tetragonal AlIn$_2$NAs$_2$ (I$\bar{4}$m2) was studied in PET-MAD-S 1.6 (machine-learned potential), where its lowest zone-centre optic mode frequency (negative when imaginary) equals 68.99 cm^-1.

trigonal WTiC (P3m1) was studied in r2SCAN meta-GGA, where its lowest zone-centre optic mode frequency (negative when imaginary) equals 179.5 cm^-1.

tetragonal ordered RbBr$_{0.5}$Cl$_{0.5}$ (P4/mmm) was studied in DFT (PBE), where its G$_H$ equals 6.92 GPa, its VRH Young's modulus equals 17.60 GPa, its highest Γ-point phonon frequency of the simulation cell equals 95.69 cm^-1, its ν (Hill average) equals 0.272, its longitudinal wave velocity of the polycrystalline aggregate equals 2.744 km/s and its transverse elastic wave velocity in the polycrystal equals 1.535 km/s.

Measurements on unstrained Ti2CS (MAX phase, P63/mmc) find a band gap of 0 eV (a metal, no gap). Within r2SCAN meta-GGA, hexagonal Ti$_2$CS (P6$_3$/mmc) ((0001)-plane biaxial strain: -1%) is found to have a calculated bandgap energy of 0.00 eV.

Within SevenNet-l3i5 (machine-learned potential), trigonal MoTaCAs (P3m1) is found to have a G$_H$ of 76.25 GPa, a VRH Young's modulus of 202.4 GPa, a second-order elastic constant C$_{11}$ of 289.1 GPa, a second-order elastic constant C$_{12}$ of 149.6 GPa, a second-order elastic constant C$_{13}$ of 137.0 GPa and a second-order elastic constant C$_{33}$ of 334.7 GPa.

Within DFT (PBE), tetragonal AuHf$_2$ (I4/mmm) is found to have an electronic density of states near the Fermi level (within about 0.2 eV) of 0.367 states/eV per atom and an average band velocity magnitude at E$_F$ of 4.873 10⁵ m/s.

When ZnWO4 (P2/c) is measured, the volume is 11.07 Å³/atom (293 K, diffraction). ZnWO4 (P2/c) was studied in MACE-MPA-0 (machine-learned potential), where its mean atomic volume equals 11.6 Å3/atom.

Experimentally, unstrained SiC (zincblende, F-43m) has an electron mass of 0.31 m_e. Within DFT (PBEsol), 3C-SiC (F$\bar{4}$3m) (-2% axial strain in the [001] direction) (remark: doubtful: the result may have an error that comes from the set-up or the analysis) is found to have an average electron effective mass of 0.29 m0.